| formula | symmetry | case | expt. | method | remark | result |
|---|---|---|---|---|---|---|
| Cd₂Zn₄SSe₅ | Cm | point defect Hg_{Zn} (site 4 of 4), on 1 of 12 sublattice sites | - | r2SCAN meta-GGA | - | calculated largest gap near EF 1.364 eV; calculated occupied-unoccupied gap 1.364 eV |
| 2H-tin disulfide | - | point defect Cu_{Sn}, on 1 of 9 sublattice sites | SnS2 (P-3m1): band gap = 2.1 eV (n-type) | HISS | - | calculated largest gap near EF 0.827 eV; calculated occupied-unoccupied gap 0.000 eV; cell spin magnetic moment 1 μ_B; largest local spin magnetic moment μ_spin 0.355 μ_B |
| monoclinic Pb₂CoTeO₆ | C2/m | point defect Cr_{Co}, on 1 of 4 sublattice sites | - | HSE06 hybrid DFT | doubtful: the moment doesn't fit the electron count, so bands are partly filled on this k-mesh | calculated largest gap near EF 2.532 eV; calculated occupied-unoccupied gap 0.000 eV; cell spin magnetic moment 12.75 μ_B; largest local spin magnetic moment μ_spin 2.944 μ_B |
| Pb₆STe₅ | P3̄m1 | point defect Cu_{Pb} (site 2 of 3), on 1 of 24 sublattice sites | - | HSE06 hybrid DFT | - | calculated largest gap near EF 0.913 eV; calculated occupied-unoccupied gap 0.000 eV |
| Ga₈PAs₄Sb₃ | Cm | - | - | HSE06 hybrid DFT | - | calculated largest gap near EF 0.726 eV; calculated occupied-unoccupied gap 0.726 eV |
| GaAl4N5 | Cm | neutral Al vacancy (site 3 of 4), 50-atom cell | - | DD-RSH-CAM | doubtful | calculated largest gap near EF 2.163 eV |
| MgCd2Zn3Se6 | Cm | Cl substituting for Se (next to 3 Cd and 1 Zn), 8.33% Cl | - | HSE06 hybrid DFT | - | calculated largest gap near EF 1.862 eV; calculated occupied-unoccupied gap 0.000 eV |
| Mg₂SnSiP₄ | I4̄ | - | - | evGW0@PBEsol | - | calculated largest gap near EF 2.101 eV; calculated occupied-unoccupied gap 2.101 eV |
| MgCd2HgTe4 | I-4 | - | - | rev-vdW-DF2 | - | calculated largest gap near EF 0.394 eV; calculated occupied-unoccupied gap 0.394 eV |
| magnesium zinc selenide MgZnSe₂ | P1 | point defect Ga_{Zn} (site 2 of 3), on 1 of 6 sublattice sites | - | DFT (PBEsol) | - | calculated largest gap near EF 1.229 eV; calculated occupied-unoccupied gap 0.000 eV |
| lithium copper aluminum selenide LiCuAl₂Se₄ | I4̄2m | point defect Ge_{Al}, on 1 of 8 sublattice sites | - | DD-r2SCANH | doubtful | calculated largest gap near EF 0.459 eV; cell spin magnetic moment 0.500 μ_B; largest local spin magnetic moment μ_spin 0.088 μ_B |
| gallium aluminum antimonide Ga₂AlSb₃ | Pmm2 | - | - | r2SCAN meta-GGA | - | calculated largest gap near EF 0.712 eV; calculated occupied-unoccupied gap 0.712 eV |
| TlGaO2 | Ima2 | Mg substituting for Tl, 1 in 8 | - | PBEsol+D3(BJ) | - | calculated largest gap near EF 1.382 eV; calculated occupied-unoccupied gap 0.000 eV |
| scheelite-type ScVO4 | I4_1/a, no. 88 | sodium-on-scandium substitution, 1/4 substitution | undoped ScVO4 (I41/amd): optical gap = 3.49 eV (77 K, lowest band of the luminescence excitation spectrum) | HSE12 | doubtful | calculated largest gap near EF 1.994 eV |
| K2SiAs2 | Ibam | neutral Ne interstitial, 30-atom cell | - | HSE06 hybrid DFT | - | calculated largest gap near EF 1.739 eV; calculated occupied-unoccupied gap 1.739 eV |
| CsK4CuO2Se | P4/mmm | - | - | DD-r2SCANH | - | calculated largest gap near EF 4.003 eV; calculated occupied-unoccupied gap 4.003 eV |